According to PET-OMAD-S (machine-learned potential), tantalum zinc gallium carbide (Ta$_4$ZnGaC$_2$) (space group P$\bar{6}$m2, hexagonal) has a shear modulus (Hill average) of 99.54 GPa, a Young's modulus (Hill average) of 252.5 GPa, an elastic constant C11 of 308.7 GPa, an elastic constant C12 of 110.0 GPa, an elastic constant C13 of 131.5 GPa and an elastic constant C33 of 270.9 GPa.

At the DFT-r2SCAN level, lithium tungsten oxide (Li$_4$WO$_5$) (space group I4, tetragonal) shows a shear modulus (Hill average) of 62.64 GPa, a Young's modulus (Hill average) of 147.7 GPa, an elastic constant C11 of 126.5 GPa, an elastic constant C12 of 33.61 GPa, an elastic constant C13 of 60.84 GPa and an elastic constant C33 of 133.5 GPa.

At the PET-OMAD-S (machine-learned potential) level, ordered CuGa$_{0.5}$Al$_{0.5}$Se$_2$ (space group Aem2, orthorhombic) shows a shear modulus (Hill average) of 25.13 GPa, a Young's modulus (Hill average) of 66.93 GPa, a Poisson's ratio (Hill average) of 0.332, a longitudinal speed of sound in a polycrystal of 4.377 km/s, a transverse speed of sound in a polycrystal of 2.196 km/s and an elastic Debye temperature of 263.7 K.

At the DFT-r2SCAN level, NbMoTi6 (space group P4/mmm) (remark: doubtful: the cell is unstable against strain in DFT) shows a shear modulus (Hill average) of 19.00 GPa, a Young's modulus (Hill average) of 54.47 GPa, an elastic constant C11 of 145.7 GPa, an elastic constant C12 of 142.9 GPa, an elastic constant C13 of 109.5 GPa and an elastic constant C33 of 212.1 GPa.

At the DFT-r2SCAN level, americium arsenide (AmAs) (space group R$\bar{3}$m, rhombohedral) (remark: not the ground state; doubtful) shows a shear modulus (Hill average) of 35.89 GPa, a Young's modulus (Hill average) of 90.05 GPa, an elastic constant C11 of 108.8 GPa, an elastic constant C12 of 28.75 GPa, an elastic constant C13 of 47.17 GPa and an elastic constant C33 of 86.39 GPa.

According to PBEsol+U, Cd$_2$SeO (space group P$\bar{4}$m2, tetragonal) has a shear modulus (Hill average) of 13.64 GPa, a Young's modulus (Hill average) of 38.39 GPa, an elastic constant C11 of 108.0 GPa, an elastic constant C12 of 75.36 GPa, an elastic constant C13 of 63.71 GPa and an elastic constant C33 of 62.71 GPa.

At the MACE-MPA-0 (machine-learned potential) level, ordered TiRhGa$_{0.5}$Al$_{0.5}$ (space group P$\bar{6}$m2, hexagonal) shows a shear modulus (Hill average) of 39.69 GPa, a Young's modulus (Hill average) of 110.1 GPa, an elastic constant C11 of 289.2 GPa, an elastic constant C12 of 155.8 GPa, an elastic constant C13 of 96.97 GPa and an elastic constant C33 of 217.2 GPa.

According to SevenNet-l3i5 (machine-learned potential), vanadium tungsten carbide (V$_2$WC$_2$) (space group Cmc2$_1$, orthorhombic) has a shear modulus (Hill average) of 78.18 GPa, a Young's modulus (Hill average) of 212.9 GPa, a Poisson's ratio (Hill average) of 0.362, a longitudinal speed of sound in a polycrystal of 6.045 km/s, a transverse speed of sound in a polycrystal of 2.814 km/s and an elastic Debye temperature of 431.9 K.

At the SevenNet-0 (machine-learned potential) level, InTiTe2 (space group P4/mmm) shows a shear modulus (Hill average) of 14.81 GPa, a Young's modulus (Hill average) of 40.55 GPa, an elastic constant C11 of 68.63 GPa, an elastic constant C12 of 64.68 GPa, an elastic constant C13 of 20.34 GPa and an elastic constant C33 of 115.3 GPa.

At the MACE-MPA-0 (machine-learned potential) level, CdZn6Te7 (space group R3m) shows a shear modulus (Hill average) of 18.54 GPa, a Young's modulus (Hill average) of 48.75 GPa, an elastic constant C11 of 73.41 GPa, an elastic constant C12 of 30.99 GPa, an elastic constant C13 of 26.05 GPa and an elastic constant C33 of 80.91 GPa.

At the DFT-PBEsol level, strontium selenide (SrSe$_2$) (space group C2/c, monoclinic) (on the lattice of CaSe2) shows a shear modulus (Hill average) of 18.18 GPa, a Young's modulus (Hill average) of 50.08 GPa, a Poisson's ratio (Hill average) of 0.378, a longitudinal speed of sound in a polycrystal of 4.112 km/s and a transverse speed of sound in a polycrystal of 1.823 km/s.

According to MACE-MPA-0 (machine-learned potential), intermetallic Ta$_7$Pd$_6$ (space group R$\bar{3}$m, rhombohedral) has a shear modulus (Hill average) of 77.61 GPa, a Young's modulus (Hill average) of 209.4 GPa, an elastic constant C11 of 375.6 GPa, an elastic constant C12 of 186.3 GPa, an elastic constant C13 of 153.5 GPa and an elastic constant C33 of 346.0 GPa.

According to DFT-PBEsol, MgSiN$_2$ (magnesium silicon nitride) (space group Cm, monoclinic) (on the lattice of MgGeN2) has a shear modulus (Hill average) of 90.77 GPa, a Young's modulus (Hill average) of 215.0 GPa, a Poisson's ratio (Hill average) of 0.184, a longitudinal speed of sound in a polycrystal of 9.110 km/s and a transverse speed of sound in a polycrystal of 5.668 km/s. In experiments on unstrained MgSiN2 (Pna21), the shear modulus is 113 GPa (powder), the Young's modulus is 281 GPa (powder), the Poisson's ratio is 0.237 (ceramic), the longitudinal speed of sound is 10.33 km/s (polycrystal) and the transverse speed of sound is 5.99 km/s (polycrystal).

According to MACE-MPA-0 (machine-learned potential), LuAsO$_3$ (space group R3m, rhombohedral) has a shear modulus (Hill average) of 28.78 GPa, a Young's modulus (Hill average) of 76.96 GPa, a Poisson's ratio (Hill average) of 0.337, a longitudinal speed of sound in a polycrystal of 4.431 km/s, a transverse speed of sound in a polycrystal of 2.198 km/s and an elastic Debye temperature of 287.9 K.

According to PET-OMat-S (machine-learned potential), MnFe2Al (space group P4/mmm) has a shear modulus (Hill average) of 61.92 GPa, a Young's modulus (Hill average) of 154.4 GPa, an elastic constant C11 of 143.9 GPa, an elastic constant C12 of 119.4 GPa, an elastic constant C13 of 70.47 GPa and an elastic constant C33 of 125.9 GPa.

According to PET-OMat-S (machine-learned potential), intermetallic U$_2$Fe$_2$Ga (space group P4/mbm, tetragonal) has a shear modulus (Hill average) of 45.03 GPa, a Young's modulus (Hill average) of 122.3 GPa, an elastic constant C11 of 177.4 GPa, an elastic constant C12 of 133.7 GPa, an elastic constant C13 of 115.1 GPa and an elastic constant C33 of 204.8 GPa.